1. In2NAs (No. 156): DFT (PBE) a-axis length 3.947 Å, c lattice constant 13.13 Å
2. Sn2S3Se, freestanding sheet: DFT (PBEsol) a-axis length 3.682 Å, cell length b 12.73 Å, average nearest-neighbour interatomic distance 2.585 Å, thickness d from the bottommost to the topmost atom 3.283 Å, mean interatomic distance between sulfur and its 3 nearest neighbouring atoms 2.575 Å
3. Nb2CN (No. 187), antimony substitutional on niobium (Sb_Nb), with 25% antimony: DFT (PBEsol) a-axis length 3.053 Å, c lattice constant 6.178 Å, average nearest-neighbor distance at the 6-coordinate dopant site 2.668 Å, relative variation of the volume per atom 14.03 %
4. Cd2SnGeO6 (No. 146): r2SCAN meta-GGA a-axis length 5.405 Å, c lattice constant 13.38 Å
5. CdAl2S4 (I41/amd): DFT-LDA a-axis length 7.185 Å, c lattice constant 10.15 Å
6. PtPd3Ni2Si3 (No. 38): DFT (PBEsol) a-axis length 3.521 Å, cell length b 10.57 Å, c lattice constant 6.276 Å, density ρ 10.18 g/cm3, average nearest-neighbour interatomic distance 2.357 Å, minimum distance between any two atoms 2.302 Å
7. MoN (P63/mmc): DFT-LDA a-axis length 2.818 Å, c lattice constant 11.23 Å, density ρ 9.459 g/cm3, average nearest-neighbour interatomic distance 2.134 Å, minimum distance between any two atoms 2.119 Å; vs experiment: MoN (phase not stated): density 9180 kg/m³
8. Si3GeC4 (No. 215): DFT (PBE) a-axis length 4.435 Å
9. InAlS3 (R-3), Cd substituting for In, 12.5% Cd: DFT (PBE) a-axis length 6.343 Å, c lattice constant 17.32 Å, average nearest-neighbor distance at the 6-coordinate dopant site 2.717 Å, relative variation of the volume per atom 0.118 %
10. MgZnO2 (No. 47), copper substitutional on magnesium (Cu_Mg) (site 1 of 2), 1 of 12 replaced: DFT (PBEsol) a-axis length 2.990 Å, cell length b 4.281 Å, c lattice constant 8.958 Å, average nearest-neighbor distance at the 6-coordinate dopant site 2.127 Å, relative variation of the volume per atom 0.054 %
11. WMoN2 (P3m1): DFT-LDA a-axis length 2.825 Å, c lattice constant 11.35 Å
12. ScInN2 (No. 123): DFT (PBE) a-axis length 3.252 Å, c lattice constant 4.655 Å
13. HgZnSSe (No. 160): DFT (PBEsol) a-axis length 4.069 Å, c lattice constant 19.96 Å
14. alpha-V2O5 (No. 59): DFT (PBEsol) a-axis length 3.540 Å, cell length b 11.53 Å, c lattice constant 4.333 Å, density ρ 3.414 g/cm3, average nearest-neighbour interatomic distance 1.692 Å, minimum distance between any two atoms 1.583 Å; vs experiment: a = 3.571, b = 11.544, c = 4.383 Å (diffraction, on the paper's own axes), density 3.335 g/cm³
15. Co2GeSi (No. 4): DFT (PBE) a-axis length 4.536 Å, cell length b 4.537 Å, c lattice constant 4.551 Å, density ρ 7.752 g/cm3, average nearest-neighbour interatomic distance 2.345 Å, conventional unit-cell parameter β 90.61 °
16. InGa2SbAs2 (No. 156): DFT-LDA a-axis length 4.178 Å, c lattice constant 10.25 Å
17. YAl2Ge2 (P-3m1), Si substituting for Ge, 1 in 12: r2SCAN meta-GGA a-axis length 4.220 Å, c lattice constant 6.663 Å, average nearest-neighbor distance at the 4-coordinate dopant site 2.496 Å, relative variation of the volume per atom -0.213 %
18. Pt2S2SeTe (No. 6): PBE+D3(BJ) a-axis length 4.728 Å, cell length b 3.754 Å, c lattice constant 6.505 Å
19. SnGeSb2Te5 (No. 8), arsenic substitutional on tellurium (As_Te) (site 2 of 5), 1 of 20 replaced: r2SCAN meta-GGA a-axis length 13.60 Å, cell length b 6.142 Å, c lattice constant 9.606 Å, average nearest-neighbor distance at the 4-coordinate dopant site 2.839 Å, relative variation of the volume per atom -0.929 %
20. HfTi2NbN4 (C2/m), Zr substituting for Hf, 16.7% Zr: r2SCAN meta-GGA a-axis length 10.21 Å, cell length b 3.068 Å, c lattice constant 5.389 Å, average nearest-neighbor distance at the 6-coordinate dopant site 2.234 Å, relative variation of the volume per atom 0.140 %
21. hexagonal-diamond Ge (No. 194), substitutional arsenic dopant (As_Ge), 1 of 36 replaced: DFT (PBEsol) a-axis length 4.016 Å, c lattice constant 6.610 Å, average nearest-neighbor distance at the 4-coordinate dopant site 2.507 Å, relative variation of the volume per atom 0.462 %
22. SnPbSi6 (No. 160): DFT (PBE) a-axis length 8.224 Å, c lattice constant 9.960 Å, density ρ 4.222 g/cm3, average nearest-neighbour interatomic distance 2.467 Å, minimum distance between any two atoms 2.420 Å
23. B6P (No. 166): DFT (PBEsol) a-axis length 5.971 Å, c lattice constant 11.79 Å, density ρ 2.622 g/cm3, average nearest-neighbour interatomic distance 1.762 Å, mean interatomic distance between phosphorus and its 3 nearest neighbouring atoms 1.909 Å; vs experiment: a = 5.992, c = 11.861 Å (rhombohedral, ceramic, hexagonal setting, powder X-ray diffraction), density 2.597 g/cm³ (boron carbide type, 300 K, X-ray)
24. In3GaAs4 (R3m), Sb substituting for As (site 4 of 4), 1 in 16: r2SCAN meta-GGA a-axis length 4.266 Å, c lattice constant 41.87 Å, average nearest-neighbor distance at the 4-coordinate dopant site 2.706 Å, relative variation of the volume per atom 1.566 %